Calculated properties

Formula; Symmetry; Case; Theory; Remark; Result; observed
Ru3Ag; P4/mmm; -; PBEsol; doubtful; mean carrier speed at the Fermi energy 3.718 10⁵ m/s; -
cubic ReO3; -; -; r2SCAN; -; "mean carrier speed at the Fermi energy 8.869 10⁵ m/s; directionally averaged bare plasma frequency 5.891 eV; directionally averaged resistivity–mean free path product 12.85 10⁻¹⁶ Ω m²"; plasma energy = 5.5 eV (by Drude analysis of optical data, on a bulk sample)
B2 MgPd; -; -1% biaxial strain in the (001) plane; LDA; doubtful; mean carrier speed at the Fermi energy 6.283 10⁵ m/s; -
Ti2CuAg; P4/mmm; -; PBEsol; doubtful; mean carrier speed at the Fermi energy 3.086 10⁵ m/s; -
B2 CoAl; -; +1.5% uniaxial strain along [110]; BLYP; doubtful; mean carrier speed at the Fermi energy 2.733 10⁵ m/s; -
TiTaCu2; P-6m2; -; PBE; doubtful; mean carrier speed at the Fermi energy 2.491 10⁵ m/s; -
D022 VAl3; -; -; PBE; -; mean carrier speed at the Fermi energy 2.113 10⁵ m/s; -
B2 ZrRu; -; -1.5% biaxial strain in the (001) plane; WC; doubtful; mean carrier speed at the Fermi energy 6.270 10⁵ m/s; -
NiCu; R-3m; on the lattice of PtCu; PBEsol; -; "mean carrier speed at the Fermi energy 2.850 10⁵ m/s; maximum local spin moment 0.330 μB"; -
Hf2CO; R3m; on the lattice of Hf2CN; AM05; doubtful; mean carrier speed at the Fermi energy 3.396 10⁵ m/s; -
AuCu3-type YIn3; -; -; PBEsol; doubtful; mean carrier speed at the Fermi energy 6.420 10⁵ m/s; -
ZrAl2; P6/mmm; -; PW91; -; mean carrier speed at the Fermi energy 6.310 10⁵ m/s; -
Ta2WIr; P4/mmm; -; PBE; doubtful; mean carrier speed at the Fermi energy 4.320 10⁵ m/s; -
NiZn3; P4/mmm; on the lattice of NiCu3; r2SCAN; doubtful; mean carrier speed at the Fermi energy 6.938 10⁵ m/s; -
tetragonal TiH2; -; -; WC; doubtful; mean carrier speed at the Fermi energy 2.414 10⁵ m/s; -
Ti2Ag; I4/mmm; on the lattice of Zr2Ag; PBE; -; mean carrier speed at the Fermi energy 3.019 10⁵ m/s; -
AsAlNSb; R3m; on the lattice of InAlNSb; PBE; doubtful; mean carrier speed at the Fermi energy 5.873 10⁵ m/s; -
RhAl3; Pm-3m; -; r2SCAN; doubtful; mean carrier speed at the Fermi energy 6.133 10⁵ m/s; -
B2 TiOs; Pm-3m; -; revPBE; doubtful; mean carrier speed at the Fermi energy 6.838 10⁵ m/s; -
AgMo; P4/nmm; -; PBEsol; doubtful; mean carrier speed at the Fermi energy 4.101 10⁵ m/s; -
L12 TiPd3; Pm-3m; -0.8% uniaxial strain along [001]; vdW-DF-cx; -; "mean carrier speed at the Fermi energy 2.531 10⁵ m/s; energy difference ΔE with respect to the unstrained lattice 0.554 meV per atom; tension-positive uniaxial stress -1.558 GPa"; -
L12 Ag3Mg; -; -; WC; -; mean carrier speed at the Fermi energy 12.62 10⁵ m/s; -
α-Ti; P63/mmc; at 3 GPa; r2SCAN; doubtful; mean carrier speed at the Fermi energy 3.067 10⁵ m/s; -
B2 PdCu; -; +2.4% biaxial strain in the (001) plane, other dimensions held; PBE; -; "mean carrier speed at the Fermi energy 3.668 10⁵ m/s; directionally averaged bare plasma frequency 5.456 eV; in-plane Drude plasma frequency 5.416 eV; ω_p ∥ c 5.536 eV; directionally averaged resistivity–mean free path product 10.50 10⁻¹⁶ Ω m²; basal-plane resistivity scaling figure of merit (ρ_0λ) 10.57 10⁻¹⁶ Ω m²"; -